Volume, by material and method

HfO2 (Pbca): calculated: DFT (PBEsol) 12.82 Å³/atom; PET-OMAD-S (machine-learned potential) 11.35 Å³/atom; revPBE 12.01 Å³/atom; DFT (PBE) 11.67 Å³/atom; r²SCAN+SOC 13.03 Å³/atom; SevenNet-l3i5 (machine-learned potential) 11.69 Å³/atom; PET-OMAD-S+D3(BJ) (machine-learned potential) 12.69 Å³/atom; r2SCAN meta-GGA 11.55 Å³/atom | experiment: 11.04 Å³/atom (diffraction)
Gd(OH)2Cl (P21/m): calculated: DFT (PBE) 12.7 Å³/atom; r²SCAN+rVV10 11.79 Å³/atom; r2SCAN meta-GGA 12.08 Å³/atom | experiment: 12.16 Å³/atom (293 K, diffraction); 12.00 Å³/atom (141 K, diffraction)
YbAu3Al7 (R-3c): calculated: r2SCAN meta-GGA 17.86 Å³/atom | experiment: 17.85 Å³/atom (diffraction)
NaNS2O4F2 (P21/c): calculated: r2SCAN meta-GGA 14.41 Å³/atom | experiment: 14.50 Å³/atom (298 K, diffraction); 14.21 Å³/atom (113 K, diffraction); 14.27 Å³/atom (113 K, diffraction)
alpha′-FeCo: calculated: mBEEF 11.38 Å³/atom; r2SCAN meta-GGA 11.43 Å³/atom; revPBE 11.83 Å³/atom; MACE-MPA-0 (machine-learned potential) 11.66 Å³/atom; HSE06 hybrid DFT 11.8 Å³/atom; DFT-LDA 10.61 Å³/atom; DFT (PBEsol) 11 Å³/atom; rVV10 11.64 Å³/atom | experiment: 11.66 Å³/atom (diffraction)
K3Na3Nb8O15(PO4)5 (R32): calculated: r2SCAN meta-GGA 13.18 Å³/atom | experiment: 12.97 Å³/atom (diffraction)
huntite-type DyAl3(BO3)4: calculated: r2SCAN meta-GGA 8.98 Å³/atom; DFT (PBE) 9.25 Å³/atom | experiment: 9.02 Å³/atom (100 K, diffraction)
Ba4FeGa2S6F4 (Pnma): calculated: r2SCAN meta-GGA 21.54 Å³/atom | experiment: 21.54 Å³/atom (293 K, diffraction)
HoZn3 (Pnma): calculated: r2SCAN meta-GGA 17.69 Å³/atom | experiment: 18.45 Å³/atom (diffraction)
LaPd2In (P63/mmc): calculated: PET-OMat-S (machine-learned potential) 22.41 Å³/atom; DFT (PBE) 22.48 Å³/atom; DFT (PBEsol) 21.34 Å³/atom; r²SCAN+rVV10 21.74 Å³/atom; MS2 21.64 Å³/atom; SevenNet-l3i5 (machine-learned potential) 22.44 Å³/atom; r2SCAN meta-GGA 22.1 Å³/atom | experiment: 21.84 Å³/atom (293 K, diffraction)
UTiNb2O10 (Fddd): calculated: r2SCAN meta-GGA 13.63 Å³/atom; r²SCAN+rVV10 13.38 Å³/atom | experiment: 13.14 Å³/atom (diffraction)
double perovskite Ba2YBiO6: calculated: r2SCAN meta-GGA 15.92 Å³/atom; HSE06 hybrid DFT 15.76 Å³/atom; CHGNet 0.3.0 (machine-learned potential) 16.6 Å³/atom; DFT (PBE) 16.33 Å³/atom; DFT (PBEsol) 15.71 Å³/atom; r²SCANh 15.78 Å³/atom; SevenNet-0 (machine-learned potential) 16.6 Å³/atom; DFT-LDA 15.38 Å³/atom | experiment: 15.73 Å³/atom (diffraction)